According to HSE, Ag₂HgSiSe₃Te (Cm) (-0.75% biaxial strain in the (001) plane) has a volume of 27.2 Å^3/atom.

At the r²SCAN level, Ni₂AlGa (P4/mmm) shows a volume of 11.8 Å^3/atom.

According to GGA-PBEsol, AgGaTe2 (I-42d) has a second-order elastic constant C44 of 24.33 GPa, a highest Γ-point phonon frequency of the simulation cell of 200.7 cm^-1, a Poisson's ratio νH in the Hill approximation of 0.336, a longitudinal wave velocity of the polycrystalline aggregate of 3.490 km s⁻¹, a vt (polycrystal) of 1.735 km s⁻¹ and a Debye characteristic temperature from elastic data of 186.9 K. Experiment gives it a longitudinal speed of sound of 2.99 km/s and a Debye temperature of 212 K (chalcopyrite).

At the PET-OMAD-S (machine-learned potential) level, ZrGaZn2 (I4/mmm) shows a lowest optical phonon frequency at Γ (imaginary shown as negative) of 18.80 cm^-1.

At the GGA-PBEsol level, Ba₂CuO₃ (Immm) shows a volume of 16.5 Å^3/atom.

According to GGA-PBEsol, TaIrAl (Imma) has a ΔEf of -0.58 eV atom⁻¹.

According to HSE, HgCd₃Te₄ (Amm2) has a calculated Eg (direct) of 0.973 eV. In experiments on Cd0.75Hg0.25Te (alloy, F-43m), the optical gap is 1.15 eV (film, electrodeposited as x = 0.72, annealed at 300 C with Hg loss, optical absorption).

According to DFT-LDA, Cu₂ZrCl₆ (R3̄) (remark: doubtful) has an electron band mass of 1.65 m0.

At the MACE-MPA-0 (machine-learned potential) level, Hf₂PtAu (Cmmm) shows a bulk modulus B0 of 151 GPa.

At the r²SCAN level, TiGa₃N₄ (Pm3̄m) shows a volume of 9.7 Å^3/atom.

According to GGA-PBEsol, Cd₃SeC₃ (P6̄m2) (on the lattice of Ca3SeC3) has a density of states N(E) averaged over approximately EF ± 0.2 eV of 0.431 states/eV per atom.

According to SevenNet-0 (machine-learned potential), SrZnO₂ (R3̄m) (+2.4% biaxial strain in the (0001) plane, other dimensions held) has a strain energy per atom of 6.423 meV/atom and a half-trace of the in-plane stress tensor (compression negative) of 2.086 GPa.

According to r²SCAN, IrPdHf₂ (Fm3̄m) has a ΔEf of -0.84 eV atom⁻¹.

According to SCAN, NbRuRhCu (Pmmm) has a volume of 13.9 Å^3/atom.

At the GGA-PBEsol level, BaCaMg (Imma) shows a ΔEf of -0.02 eV atom⁻¹.

At the r²SCAN level, Ag₂B₂TeS₂Se (C2) shows a reciprocal of the direction-averaged inverse hole effective mass of 0.544 m0 and a highest Γ-point phonon frequency of the simulation cell of 666.5 cm^-1.